Calculated properties

[DFT-PBEsol] Fe3Co4PtPd4 (Pmm2), (010) in-plane biaxial strain of -0.75%: lattice constant a = 3.681 Å, lattice constant b = 3.745 Å, lattice constant c = 10.89 Å, density = 11.33 g/cm³, mean distance to the nearest neighbour = 2.568 Å, shortest distance from Pd to its first shell of neighbours = 2.528 Å
[DFT-PBEsol] MnCo2NiB4 (Pm): computed band gap = 0.0 eV
[DFT (r2SCAN)] Na2SrV2O7 (I4/mmm): largest spin moment on one atom = 0.000 μB
[SevenNet-0 (machine-learned potential)] B8N5P3 (P3m1) (remark: doubtful: it includes the strain energy of another functional's geometry): formation energy = -0.5 eV/atom
[PET-OMat-S (machine-learned potential)] SbFeO3 (R3m): elastic constant C44 = 11.94 GPa, Poisson's ratio (Hill average) = 0.366, longitudinal speed of sound in a polycrystal = 4.399 km/s, transverse speed of sound in a polycrystal = 2.021 km/s, elastic Debye temperature = 282.8 K
[DFT (LDA)] α-PbO2-type SnO2: computed band gap = 1.0 eV; vs experiment: SnO2 (Pbcn): band gap = 3.74 eV (film, optical transmission)
[PET-OMat-S (machine-learned potential)] CoGa2Te4 (P-42m): volume = 31 Å³/atom
[DFT-PBE] Ni2Ag3Al3 (P4mm), cell parameters taken from Ni2Cu3Al3: density of states within about 0.2 eV of the Fermi level = 0.301 states/eV per atom
[DFT (LDA)] ZrHfSi2 (Pmmn): formation energy = -0.6 eV/atom
[RPBE] NaCrO2 (C2/m), under an applied pressure of 12 GPa: largest spin moment on one atom = 2.657 μB
[DFT (r2SCAN)] Ti3Si (P4_2/n): formation energy = -0.5 eV/atom
[DFT-PBE] Na2NF (P-6m2), at 5 GPa: computed band gap = 0.0 eV
[DFT (r2SCAN)] TaNbC2 (P-6m2), P-6m2 site ordering, fraction of unlike pairs = 100%: computed band gap = 0.0 eV
[DFT (LDA)] MnS (P6_3/mmc), under an applied pressure of 2 GPa: density of states within about 0.2 eV of the Fermi level = 0.595 states/eV per atom, mean Fermi velocity = 3.758 10⁵ m/s, spin polarisation near the Fermi level = -21.46 %, largest spin moment on one atom = 1.948 μB; vs experiment: MnS (α, Fm-3m) at ambient pressure: ordered moment = 5 μB (for Mn, 4.2 K)
[DFT-PBEsol] CdZn3S4 (P3m1): computed smallest direct gap = 1.524 eV; vs experiment: Cd0.25Zn0.75S (alloy, P63mc): band gap = 3.2 eV (film, optical absorption)
[DFT (r2SCAN)] HfZrCN (P4/mmm): elastic constant C13 = 111.5 GPa, elastic constant C33 = 556.8 GPa, elastic constant C44 = 184.8 GPa, Poisson's ratio (Hill average) = 0.196, longitudinal speed of sound in a polycrystal = 7.246 km/s, transverse speed of sound in a polycrystal = 4.455 km/s
[DFT-PBEsol] α-LiH2N, under an applied pressure of 2 GPa: change in volume = -5.980 %
[PET-MAD-S 1.6 (machine-learned potential)] layered hexagonal ScN: shear modulus (Hill average) = 67.91 GPa, Young's modulus (Hill average) = 177.8 GPa, Poisson's ratio (Hill average) = 0.309, longitudinal speed of sound in a polycrystal = 8.172 km/s, transverse speed of sound in a polycrystal = 4.298 km/s, elastic Debye temperature = 603.7 K; vs experiment: ScN (Fm-3m): Debye temperature = 721 K
[PW91] ε-Ag3Sn (Pmmn), +2.4% biaxial strain in the (010) plane, other dimensions held: density of states within about 0.2 eV of the Fermi level = 0.290 states/eV per atom
[HSE06@PBE] Mo4SSe7 (P3m1): computed smallest direct gap = 1.350 eV
[DFT-PBEsol] Ca3PbF8 (Cmmm), -1.5% biaxial strain in the (001) plane: volume = 14 Å³/atom
[DFT (LDA)] TaMo7 (C2/m), under an applied pressure of 8 GPa: volume = 15 Å³/atom
[DFT-PBEsol] MnCdC2O6 (R-3) (remark: without LO-TO splitting): highest zone-center phonon frequency = 1390 cm-1
[rSCAN] TaV3C4 (P-6m2), cell parameters taken from TaNb3C4: density of states within about 0.2 eV of the Fermi level = 0.712 states/eV per atom